Calculated properties

PET-OMat-S (machine-learned potential) gives ZnAl4 [#166] a G_Hill of 22.26 GPa, a VRH Young's modulus of 60.68 GPa, a C11 of 102.1 GPa, a C12 of 56.17 GPa, a C13 of 61.54 GPa and a C33 of 103.0 GPa.
Experiment gives H2FeO2 (P-3m1) an ordered moment of 3.5 μB (for Fe, 10 K, neutron powder diffraction). HSE06 gives H2FeO2 [P-3m1] a maximum atom-resolved spin moment of 3.695 μ_B.
As measured, SnS2 (P-3m1) has a density of 4.5 g/cm³ (288 to 298 K). PBE gives SnS2 [I-42d] a cell length a of 6.139 Å, a c of 9.852 Å, a crystallographic density Dx of 3.271 g/cm3, a mean nearest-neighbour distance of 2.434 Å, a shortest center-to-vertex distance in the S coordination polyhedron of 2.434 Å and a largest S–ligand distance in the first coordination shell of 2.434 Å.
PBEsol gives BaSrGa4Te8 [#5] ([001] axis strained by +1.5%, remaining dimensions unchanged) an E_strain of 1.023 meV per atom.
PET-OMat-S (machine-learned potential) gives La2ScTi [Pmm2] a formation energy per atom of 0.31 eV per atom.
GLLB-SC predicts that GaAlO3 [#161] ((0001) biaxial strain, ε = -0.8%) has an effective mass of electrons of 0.38 m₀.
B3LYP gives HfTiSi2C4 [#156] ((0001) biaxial strain, ε = +1.5%) a calculated band gap of 2.38 eV.
rSCAN gives rutile HfO2 ((001) biaxial strain, ε = -0.8%) a hole effective mass (harmonic mean over directions) of 1.876 m₀.
BLYP predicts that ordered SnS1.75Se0.25 [#160] has a calculated Eg (direct) of 0.825 eV.
PBE predicts that ordered In0.5Al0.5P [#156] has a compression modulus of 70 GPa.
r²SCAN predicts that YHfNO2 [#51] has a crystallographic density Dx of 7.723 g/cm3, a mean nearest-neighbour distance of 2.086 Å, a cell length a of 5.903 Å, a length of lattice vector b of 3.858 Å, a c of 5.918 Å and an average Y-site bond length (first coordination sphere) of 2.223 Å.
PBE+D3(BJ) gives InBPSb [#160] a calculated Eg (direct) of 0.650 eV.
PBEsol predicts that a two-dimensional (2D) nanosheet of PdBr2 (at the lattice parameters of NiBr2) has a calculated band gap of 0.00 eV.
PBE0@PBE predicts that kesterite Ag2ZnSiSe4 (under uniaxial strain of -1% in the [100] direction) has a calculated band gap of 2.43 eV.
When unstrained NaAlH4 (I41/a) is measured, the volume is 11.92 Å³/atom (diffraction). PET-OMAD-S (machine-learned potential) gives NaAlH4 [#88] ((001) biaxial strain, ε = -3%) a volume of 10.6 A^3/atom.
PBE gives Pt2RuNiSi4 [#6] (at p = 12 GPa) a volume of 13.4 A^3/atom.
WC predicts that AuBiSn2 [#164] (remark: without LO-TO splitting) has an ω_max(Γ) of 134 cm-1.
PBE+D3(BJ) gives zinc-blende InP [F-43m] (+3.6% shear strain between [110] and [001]) a lowest optical phonon frequency at Γ (imaginary shown as negative) of 296.2 cm-1.
r²SCAN predicts that W3Re [Immm] (+0.8% uniaxial strain along [010]) has a cell length a of 3.143 Å, a length of lattice vector b of 4.497 Å, a c of 8.903 Å, a crystallographic density Dx of 19.47 g/cm3, a mean nearest-neighbour distance of 2.717 Å and a shortest center-to-vertex distance in the W coordination polyhedron of 2.710 Å.
PBEsol gives KNaMgF4 [#107] ((001) biaxial strain, ε = -1.2%) an effective mass of electrons of 0.57 m₀.
HSE06@PBE gives a two-dimensional (2D) nanosheet of Al5InTe3Se3 (+2% equibiaxial in-plane strain) a calculated band gap of 2.13 eV.
revTPSS gives LuIn2Al [P4/mmm] (remark: doubtful: the k-mesh, or the interpolation on it, may be too coarse) a N(E) within ~0.2 eV of EF of 0.461 states/eV per atom and a ⟨vF⟩ of 6.422 10⁵ m/s.
As measured, ZnTe (F-43m) has a shear modulus of 23.5 GPa, a Young's modulus of 61 GPa (literature aggregate value), a C11 of 71.34 GPa (cubic, single crystal, 298 K), a C12 of 40.8 GPa (zincblende, 298 K), a C44 of 31.2 GPa (300 K) and a Poisson's ratio of 0.3 (isotropic average of measured elastic constants). Stillinger-Weber (force field) predicts that ZnTe has a G_Hill of 19.99 GPa, a VRH Young's modulus of 53.05 GPa, a C11 of 72.97 GPa, a C12 of 40.18 GPa, a C44 of 22.81 GPa and a νH of 0.327.
PET-OMat-S (machine-learned potential) gives PdNi3In2 [#187] a volume of 16.6 A^3/atom.